Simulation summary

Formula, Space group, Functional, Result, observed
TiHf2S6, P-31m, r2SCAN+rVV10, mass density 5.174 g cm⁻³; avg. NN distance rNN 2.466 Å; length of lattice vector a 6.163 Å; c-axis lattice parameter 5.827 Å; ⟨d⟩ from the Hf site to its 6 NNs 2.526 Å, -
Co8Ag, No. 139, PBEsol, mass density 9.471 g cm⁻³; avg. NN distance rNN 2.378 Å; length of lattice vector a 8.777 Å; c-axis lattice parameter 2.637 Å; ⟨d⟩ from the Co site to its 10 NNs 2.482 Å, -
CdSnMg2Te4, No. 82, PBEsol, mass density 4.521 g cm⁻³; avg. NN distance rNN 2.829 Å; length of lattice vector a 6.617 Å; c-axis lattice parameter 13.26 Å; ⟨d⟩ from the Mg site to its 4 NNs 2.795 Å, -
sulvanite-type copper tantalum sulfide, -, PBEsol, mass density 5.132 g cm⁻³; avg. NN distance rNN 2.321 Å; length of lattice vector a 5.448 Å; ⟨d⟩ from the Ta site to its 4 NNs 2.308 Å, "a = 5.519 Å (powder, X-ray diffraction)"